Simulation summary

SevenNet-l3i5 (machine-learned potential) gives Y$_{4}$PTe$_{3}$ (No. 221) an average volume per atom of 27.8 Å³/atom. PET-OMat-S (machine-learned potential) gives In$_{4}$As$_{3}$Sb (No. 8) (-1% (001) biaxial strain) an average volume per atom of 31.0 Å³/atom. SevenNet-0 (machine-learned potential) gives sodium metabismuthate (No. 161) (input structure in space group R3c) an average volume per atom of 13.9 Å³/atom. When NaBiO3 (R-3) is measured, the volume is 14.30 Å³/atom (diffraction). PET-OMAD-S (machine-learned potential) gives Ti$_{3}$V$_{2}$N$_{5}$ (No. 166) an average volume per atom of 8.9 Å³/atom.